{"formula": "Y4Pd15Sn", "sg": "P4/mmm", "xc": "r²SCAN", "free-carrier plasma energy without interband screening [eV]": 3.43, "minimum unscreened plasma energy over polarizations [eV]": 2.69, "lowest plasmon frequency [eV]": 9.47, "solar absorptivity of the opaque material [%]": 48, "visible transmittance T_vis at a film thickness of 10 nm [%]": 21, "hyperbolic bandwidth [eV]": 0.00}
{"formula": "Ru5IrGa6", "sg": "Immm", "case": "Ir-193 Mossbauer data", "xc": "r²SCAN", "δ(Ir) relative to metallic Ir [mm/s]": -0.93}
{"formula": "Nd3Ni6Si2", "sg": "Im-3m", "xc": "r²SCAN", "free-carrier plasma energy without interband screening [eV]": 1.47, "lowest plasmon frequency [eV]": 14.77, "−ε1/ε2 at 633 nm": 0.53, "solar absorptivity of the opaque material [%]": 39, "visible transmittance T_vis at a film thickness of 10 nm [%]": 26, "absorptive part ε2 of the interband dielectric function averaged from 800 to 2500 nm": 45}
{"formula": "inverse spinel dimagnesium titanate", "sg": "Imma", "experimental value": "Mg2TiO4 (cubic inverse spinel, Fd-3m): bulk modulus 148 GPa (powder, 300 K, high-pressure XRD); Mg2TiO4 (cubic, Fd-3m): density 3520 kg/m³", "xc": "r²SCAN", "G [GPa]": 79.2, "elastic modulus (E) [GPa]": 204, "Poisson ratio": 0.29, "theoretical density [g/cm^3]": 3.56, "bulk modulus −V(∂P/∂V) [GPa]": 160, "universal anisotropy": 0.84}
{"formula": "N-diniobium pentoxide", "experimental value": "Nb2O5 (phase not stated): electron mass 3 m_e (density-of-states)", "xc": "r²SCAN", "electron m* (∥ b) [m0]": 0.41, "electron m* at 17° relative to the c axis [m0]": 1.0, "conduction-band effective mass 17° off the bc-plane normal [m0]": 1.6}
{"formula": "neptunium(III) bromide (NpBr3)", "sg": "P63/m", "xc": "r²SCAN+U", "average volume of neptunium atoms by Bader partitioning [Å3]": 21.2, "average volume of bromine atoms by Bader partitioning [Å3]": 32.4}
{"formula": "Ni2Mn3Sb(PO4)6", "sg": "P1", "xc": "r²SCAN+U", "electron m* at 15° relative to [10−1] [m0]": 1.8, "electron m* at 16° relative to [101] [m0]": 2.5, "conduction-band effective mass 3° off the ac-plane normal [m0]": 8.0}
{"formula": "lutetium(III) fluoride (LuF3)", "sg": "P-3m1", "xc": "r²SCAN", "hole eff. mass (ab plane) [m0]": 3.5, "hole effective mass along [001] [m0]": 1.6}